DFT results

| compound | symmetry | case | theory | remark | result | measured |
|---|---|---|---|---|---|---|
| ordered Rb0.5Li0.5LuS2 | R-3m, no. 166 | gap: HSE06, wavelength: 589, thickness: 500 | an independent-particle absorption spectrum (r²SCAN+rVV10, shifted to HSE06's gap) | - | computed optical absorption edge minus bandgap 0.97 eV; spread in the absorption edge across light polarizations 0.00 eV; absorption coefficient at 589 nm 0.00 per μm; theoretical maximum solar cell efficiency for a film 500 nm thick 0.0 %; index of refraction at 589 nm 2.35; refractive-index anisotropy at 589 nm 0.102 | - |
| Ce6CoBi2 | P2_1/c, no. 14 | - | r2SCAN | - | magnetic moment per atom 1.16 μB per atom | - |
| TlCuNiF6 | F-43m, no. 216 | - | r²SCAN+U | - | V/N 13.5 Å^3/atom | - |
| Cs2AgGdBr6 | Fm-3m, no. 225 | - | r2SCAN | the magnetic order is undecided | magnetic moment per atom 0.70 μB per atom | - |
| Lu3Ni2 | C2/m | - | r2SCAN | - | bulk modulus 72 GPa | - |
| CsNa2Sb | Fm-3m | - | diffusion Monte Carlo on cohesion (with LDA's fixed nodes, against r²SCAN+rVV10) | - | DMC correction to the cohesive energy -0.12 eV/atom | - |
| InCrSe3 | P-3m1 | - | r²SCAN+rVV10 | the magnetic order is undecided | site magnetic moment (max.) 3.02 μB; magnetization 0.29 T; lowest energy among non-FM spin configurations, referenced to FM -0.1 meV per magnetic atom | - |
| copper aluminum ditelluride (CuAlTe2) | P-4m2, no. 115 | - | HSE06 | - | computed E_g (direct) 1.68 eV | CuAlTe2 (chalcopyrite, I-42d): band gap 2.06 eV (300 K) |
| Ni3O2(OH)4 | C2/m, no. 12 | - | r2SCAN | - | V/N 7.7 Å^3/atom | - |
| KNa5Nb2O8 | P-4 | - | r2SCAN | - | computed energy gap 4.39 eV | - |
| lithium molybdate (Li2MoO4) | I-42d, no. 122 | - | r2SCAN | - | V/N 12.4 Å^3/atom | Li2MoO4 (R-3): volume 13.49 Å³/atom (150 K, diffraction) |
| (H3O)Br·H2O | Pmc21 | - | r²SCAN+rVV10 | - | E_form -0.92 eV/atom | - |
| MnNiCuSi | F-43m, no. 216 | - | r2SCAN | - | V/N 11.8 Å^3/atom | - |
| LiSnN | P63mc | - | vdW-DF-cx | - | computed energy gap 0.99 eV | - |
| ordered In0.5Al1.5O3 | R32, no. 155 | - | PBE | - | E_form -2.56 eV/atom | - |
| VFeRh | I4mm, no. 107 | - | r2SCAN | - | V/N 13.2 Å^3/atom | - |
| GaSCl | Pmn2_1, no. 31 | - | PBE | - | mass density 2.53 g/cm^3; atomization energy per atom 3.28 eV/atom | - |
| Sr2CoTi2O7 | Cmcm, no. 63 | - | r²SCAN+U | - | V/N 13.2 Å^3/atom | - |
| CdCl2-type cobalt(II) chloride | - | - | r²SCAN+rVV10 | - | energy separation between spin-up and spin-down conduction band minima 0.00 eV | - |
| NiMnSe2 | C2, no. 5 | - | r2SCAN | - | E_form -0.57 eV/atom | - |
| Mo3AsSe3 | P6_3/m, no. 176 | - | PBE | - | magnetic moment per atom 0.10 μB per atom | - |
| Ba2MnFeO5 | Pma2, no. 28 | - | r2SCAN | - | E_form -2.41 eV/atom | - |
| WC-type zirconium monotelluride | - | - | r²SCAN+rVV10 | - | E_form -1.07 eV/atom | - |
| Zr3NbCo2 | Fmm2 | - | PBE | - | V/N 17.5 Å^3/atom | - |